Simulation summary

Ga5AlN6 (space group R3) (-0.5% uniaxial strain along [0001]) was studied in r²SCAN+D3(BJ), where its calculated E_gap equals 2.89 eV.

Within mBJ, SnSi5 (space group #156) (biaxially strained by +1% in the (0001) plane) is found to have a calculated E_gap of 0.70 eV.

Within DFT-r2SCAN, a 2D sheet of InI is found to have a calculated E_gap of 2.60 eV.

Cu2InGaO4 (space group #164) was studied in GW (G0W0@PBE), where its calculated E_gap equals 1.39 eV.

Bi3Se4Br (space group #12) was studied in DFT-PBEsol, where its calculated E_gap equals 0.92 eV.

Sc2TaNbO8 (space group #30) was studied in DFT-PBEsol, where its calculated E_gap equals 2.95 eV.

Within DFT-HSE06, SnPt2S6 (space group #164) (biaxially strained by +2% in the (0001) plane) is found to have a calculated E_gap of 0.74 eV.

Within DFT-PBEsol, chalcopyrite ZnGeAs2 (biaxially strained by -0.5% in the (110) plane) is found to have a calculated E_gap of 0.18 eV. Experiment gives unstrained ZnGeAs2 (chalcopyrite, I-42d) a band gap of 1.15 eV (at Γ).

monoclinic Ga2S3 was studied in r²SCAN0, where its calculated E_gap equals 3.67 eV. When it is measured, the band gap is 3.05 eV (monoclinic, single crystal, 300 K, thermoreflectance).

Within PBE0@PBE, CaSrZr2O6 (space group #65) is found to have a calculated E_gap of 5.87 eV.

Within BLYP, Ga3AsSb2 (space group #44) (+1% [010] uniaxial strain) is found to have a calculated E_gap of 0.00 eV.

Within PBE0, PbHfO3 (space group #221) (using the PbTiO3 cell parameters) is found to have a calculated E_gap of 4.14 eV. As measured, unstrained PbHfO3 (perovskite, Pbam) has a band gap of 3.4 eV (optical measurement).

Within GW (G0W0@PBE), KNbO3 (space group #99) (uniaxially strained by -2.25% along [110], zero transverse strain) is found to have a calculated E_gap of 2.89 eV.

HgBe7S6Te2 (space group #156) was studied in DFT-PBEsol, where its calculated E_gap equals 0.68 eV.

rutile TiO2 (space group #136) (+2% [001] uniaxial strain) was studied in DFT-PBE, where its calculated E_gap equals 1.77 eV. Experimentally, unstrained TiO2 (rutile, P42/mnm) has a band gap of 3.0 eV.

Within DFT-r2SCAN, a 2D sheet of NbWO4 is found to have a calculated E_gap of 0.00 eV.